Calculated properties

When CoPt₃V (C2/c, no. 15) is calculated with DFT-r2SCAN, the maximum spin moment within an atomic sphere is 2.12 μ_B.
We ran DFT-r2SCAN on Zr6FeSb2 (P-62m) and found that its maximum spin moment within an atomic sphere is 2.03 μ_B.
When BiCrS₂ (P2₁/m, no. 11) is calculated with r²SCAN+rVV10, the maximum spin moment within an atomic sphere is 2.68 μ_B.
When K₃Sc₂Se₆V (C2/m, no. 12) is calculated with r²SCAN+rVV10, the maximum spin moment within an atomic sphere is 1.86 μ_B.
When K₂NpRh₂S₆ (C2/m, no. 12) is calculated with DFT-r2SCAN, the maximum spin moment within an atomic sphere is 2.89 μ_B.
We ran DFT-r2SCAN on CrCuS₄Ti (P2/m, no. 10) and found that its maximum spin moment within an atomic sphere is 2.67 μ_B.
We ran r²SCAN+U on Mo₂O₁₂P₃ (P-1, no. 2) and found that its maximum spin moment within an atomic sphere is 1.12 μ_B.
We ran r²SCAN+U on MoO₅P (Cc, no. 9) and found that its maximum spin moment within an atomic sphere is 0.43 μ_B and its relative energy of the lowest-lying non-altermagnetic spin structure (lowest altermagnet taken as zero) is -4.5 meV per magnetic atom.
When TaMn2Pd9 (P4/mmm) is calculated with DFT-r2SCAN, the maximum spin moment within an atomic sphere is 4.21 μ_B.
We ran r²SCAN+U on Li2NpO4 (Pnma) and found that its maximum spin moment within an atomic sphere is 0.94 μ_B and its relative energy of the lowest-lying non-altermagnetic spin structure (lowest altermagnet taken as zero) is -0.4 meV per magnetic atom.
We ran DFT-r2SCAN on MnV₁₀ (C2/m, no. 12) and found that its maximum spin moment within an atomic sphere is 2.12 μ_B.
When AlMoTi₆ (R-3m, no. 166) is calculated with DFT-r2SCAN, the maximum spin moment within an atomic sphere is 1.22 μ_B.
When Br₆CsMn₂Rb (C2/c, no. 15) is calculated with r²SCAN+U+rVV10, the maximum spin moment within an atomic sphere is 4.40 μ_B and the relative energy of the lowest-lying non-altermagnetic spin structure (lowest altermagnet taken as zero) is -0.1 meV per magnetic atom.
When Cs₂PbS₄U (P2/m, no. 10) is calculated with r²SCAN+rVV10, the maximum spin moment within an atomic sphere is 1.92 μ_B.
When MnO2 (Pbcn) is calculated with r²SCAN+U, the maximum spin moment within an atomic sphere is 2.51 μ_B, the splitting between spin-up and spin-down bands averaged over the top 1 eV of filled states is 0.056 eV and the avg. spin splitting (CBM to CBM + 1 eV) is 0.087 eV. Measurements on MnO2 (rutile, P42/mnm) find an ordered moment of 2.34 μB (for Mn, neutron scattering).
When ClOTi (Pmmn, no. 59) is calculated with r²SCAN+U+rVV10, the maximum spin moment within an atomic sphere is 0.68 μ_B.
We ran r²SCAN+U on AgCoO₈S₂ (P-1, no. 2) and found that its maximum spin moment within an atomic sphere is 3.06 μ_B.
We ran r²SCAN+U on B₁₂Na₂Ni₂O₂₁ (C2/c, no. 15) and found that its maximum spin moment within an atomic sphere is 1.71 μ_B and its relative energy of the lowest-lying non-altermagnetic spin structure (lowest altermagnet taken as zero) is -1.7 meV per magnetic atom.
We ran r²SCAN+U on CaMo₂O₉P₂ (Pnma, no. 62) and found that its maximum spin moment within an atomic sphere is 1.72 μ_B, its splitting between spin-up and spin-down bands averaged over the top 1 eV of filled states is 0.004 eV, its avg. spin splitting (CBM to CBM + 1 eV) is 0.004 eV and its relative energy of the lowest-lying non-altermagnetic spin structure (lowest altermagnet taken as zero) is 0.3 meV per magnetic atom.
We ran r²SCAN+U+rVV10 on CdI2-type Cl₂Ti and found that its maximum spin moment within an atomic sphere is 1.54 μ_B.
When Cu₂K₂PuTe₄ (C2/m, no. 12) is calculated with r²SCAN+rVV10, the maximum spin moment within an atomic sphere is 4.73 μ_B.
When CuFeMnS₄ (P4₁22, no. 91) is calculated with DFT-r2SCAN, the maximum spin moment within an atomic sphere is 3.60 μ_B, the splitting between spin-up and spin-down bands averaged over the top 1 eV of filled states is 0.045 eV, the avg. spin splitting (CBM to CBM + 1 eV) is 0.033 eV, the maximal spin polarization P of the charge current is 28 % and the relative energy of the lowest-lying non-altermagnetic spin structure (lowest altermagnet taken as zero) is 1.9 meV per magnetic atom.
We ran DFT-r2SCAN on NiRuSb4 (P2/m) and found that its maximum spin moment within an atomic sphere is 0.41 μ_B.
We ran r²SCAN+U on CsCu₂F₅ (P2₁/c, no. 14) and found that its maximum spin moment within an atomic sphere is 0.81 μ_B, its splitting between spin-up and spin-down bands averaged over the top 1 eV of filled states is 0.013 eV, its avg. spin splitting (CBM to CBM + 1 eV) is 0.008 eV and its relative energy of the lowest-lying non-altermagnetic spin structure (lowest altermagnet taken as zero) is 2.0 meV per magnetic atom.